DFT results

compound & symmetry & system & theory & remark & result & observed \\
\hline
bare noncrystalline Al2O3 & - & inhibitor layer of (dimethylamino)trimethylsilane (bound by SiMe3(NMe2) → SiC4H12N* + CH3*), cell footprint 1.11 nm² & optB88-vdW//r2SCAN+rVV10 & r2SCAN+rVV10 missed its lab check on layers' densities and losses; one more molecule would fit; one patch of a glass that a learned potential made & number of molecules per unit area at saturation (until sites run out or further molecules gain over 0.9 eV less than the first) 0.9 molecules per nm² & - \\
gas-phase dissociative ionization e⁻ + GaH2(NEt2) → GaH2 + NEt2⁺ (rearranged) + 2 e⁻ & - & - & ωB97M-V//ωB97X-D3(BJ) & not checked against measurements & thermodynamic energy threshold E_thr at 0 K 8.44 eV & - \\
α-cristobalite SiO2(101) with 4.9 OCH3 per nm² & - & recoil ejection of H from the surface, 4.96 eV H recoil perpendicular to and away from the surface, outermost site, 1 H–C surface bond, cell area 1.63 nm², 0 K, one run & r2SCAN molecular dynamics & - & net upward shift of the hydrogen atom 1.88 fs into the trajectory 0.53 Å; net upward shift of the hydrogen atom 4.51 fs into the trajectory 1.05 Å; net upward shift of the hydrogen atom 8.66 fs into the trajectory 1.56 Å; net upward shift of the hydrogen atom 14.52 fs into the trajectory 2.06 Å; net upward shift of the hydrogen atom 21.93 fs into the trajectory 2.56 Å & - \\
TaP & I41md & free-standing [110] NW (diameter 0.41 nm), 4 atoms per unit cell, composition Ta2P2 & RPBE on rescaled r2SCAN geometries & this method missed its lab check on elements' work functions & Φ 4.45 eV & - \\
θ-CuAl2 & - & - & rev-vdW-DF2 & - & mean atomic volume 14.8 Å3/atom & volume = 14.96 Å³/atom (diffraction) \\
zinc-blende GaAs & F-43m & N on As's site, charge 0, Td symmetry, local vibrational mode: the only one, 3-fold degenerate & RPBE at r2SCAN's lattice & - & harmonic vibrational frequency (64-site supercell, single k-point) 447 cm^-1 & - \\
transition state for the gas-phase silylation reaction SiH2Cl2 + Si2H6 → SiH3SiHCl2 + SiH4 & - & via the spin-singlet route & ωB97X-D3(BJ) & - & distance between the Si and H atoms of the bond being broken 1.61 Å; MBO of the breaking Si–H bond 0.49; breaking Si-Si bond distance 2.55 Å; Mayer bond order (MBO) of the Si–Si bond being broken 0.51; length of the forming Si–Si bond 2.60 Å; Mayer bond order (MBO) of the Si–Si bond being formed 0.48 & - \\
amorphous In-Zn oxide (In:Zn = 1:3) & - & Zn atom (neighbours O at 1.90, 1.97 and 1.99 Å; H at 1.70 Å; nearest metal Zn at 2.85 Å; 1.7 Å from the defect) at interstitial H (charge 0; as H on metal; nearest metals Zn at 1.6 Å, Zn at 1.7 Å, Zn at 2.8 Å, In at 2.9 Å and Zn at 3.4 Å) & HSE06 on r2SCAN geometries & a learned potential made the glass; the structure isn't a minimum in HSE06; this form is never the stable one in HSE06 & s-projected atomic spin population (PAW sphere) -0.005 electrons; p spin population ρ_p inside the atom's PAW sphere 0.015 electrons; spin-up minus spin-down d occupation in the atom's PAW sphere 0.031 electrons & - \\
polar orthorhombic (Pca21) HfO2 with La on 6.25% of the cation sites and W on 3.12% of the cation sites & - & stress-free, one quasi-random Hf29La2WO64 cell, uniform polarization reversal through the tetragonal structure & HSE06 on r2SCAN+rVV10 geometries & - & computed bandgap (at the transition state) 4.19 eV & - \\
Al4Ca & I4/mmm & r2SCAN-optimized geometry & HSE06 + Boltzmann transport with a constant mean free path & not checked against measurements & transverse orbital magnetoresistance Δρ/ρ at Bλ = 100 T nm (averaged over three axes) 3.9 %; transverse orbital magnetoresistance Δρ/ρ at Bλ = 1000 T nm (averaged over three axes) 83 %; relative resistivity change from orbital motion in a longitudinal magnetic field, averaged over three axes at Bℓ = 100 T nm 2.1 %; relative resistivity change from orbital motion in a longitudinal magnetic field, averaged over three axes at Bℓ = 1000 T nm 27 % & - \\
isolated neutral Y–Os diatomic system & - & lowest state identified, negative values mean the osmium end is negative & scalar-relativistic r2SCAN & - & μ(R = 0.35 Å) -1.71 D; μ(R = 0.4 Å) -3.09 D; μ(R = 0.45 Å) -2.94 D; μ(R = 0.5 Å) -0.78 D; μ(R = 0.6 Å) -2.13 D; μ(R = 0.7 Å) -4.22 D & - \\
Hf3Al3C5 & P63/mmc & r2SCAN structure & LAK + Boltzmann transport with a constant mean free path & the same calculation in r2SCAN missed its lab check; so anisotropic that a polycrystal's value can lie far from the mean; numerically unsure, as it hardly conducts in one direction & ordinary R_H at 295 K (H ∥ a, low-field limit, negative if electron-like) -4.44 ×10⁻¹⁰ m³/C; ordinary weak-field Hall coefficient at 295 K with the field along the c axis (negative for electron-like carriers) -6.36 ×10⁻¹⁰ m³/C; directional mean of the ordinary Hall coefficient for ω_cτ ≪ 1 at 295 K (R_H < 0 for electrons) -5.08 ×10⁻¹⁰ m³/C & - \\
reaction [Ru(H2O)6]³⁺ + C3H3N2⁻ ⇌ [Ru(C3H4N2)(OH)(H2O)4]²⁺ + H2O in aqueous solution & - & ligand, in any protonation state: imidazole & ωB97M-V/SMD//B3LYP-D4 with no outer waters & this method missed its lab check; the method's mean absolute error on like measurements is 8.1 log units & common logarithm of the equilibrium binding constant at 25 °C 35.3; standard Gibbs free energy change for the reaction at 25 °C -201.3 kJ mol⁻¹ & - \\
the aqueous equilibrium [Hf(OH)4(H2O)2] + HSO3⁻ + H⁺ ⇌ [Hf(SO3)(OH)2(H2O)3] + H2O & - & ligand, in any protonation state: sulfite & PBE0-D3(BJ)/SMD//B3LYP-D4 with no outer waters and a literature proton hydration energy & not checked against measurements, and ωB97M-V/SMD's mean absolute error on binding constants is 8.1 log units & log K_eq at 25 °C 10.1 & - \\
self-trapped holes (a peroxide at charge +2) in amorphous In-Ga-Zn oxide (In:Ga:Zn = 5:1:6) & - & Fermi level at the conduction band minimum, against the perfect film & HISS & a learned potential made the glass; not checked against measurements, and a related check on crystals missed & standard deviation over sites at the top of the valence band of the formation energy (charge +2) 0.25 eV & - \\
zinc blende SiGe & F-43m & Ge self-interstitial, chemically ordered alloy, most stable configuration at every charge state & HSE06 & the same atoms are lower as another defect; not checked against measurements & CTL (+2/0) referenced to the valence band edge, cell volume changed hydrostatically by -1.5% 0.462 eV; CTL (+2/0) referenced to the valence band edge, cell volume changed hydrostatically by +1.5% 0.479 eV; E_v-referenced +2/0 charge-state transition energy at -2% biaxial strain in the (001) plane, most favourable orientation 0.337 eV; E_v-referenced +2/0 charge-state transition energy at +2% biaxial strain in the (001) plane, most favourable orientation 0.278 eV; (+2/0) charge transition level above the VBM at -1% strain under uniaxial stress along [110], most favorable defect orientation 0.378 eV; (+2/0) charge transition level above the VBM at +1% strain under uniaxial stress along [110], most favorable defect orientation 0.401 eV & - \\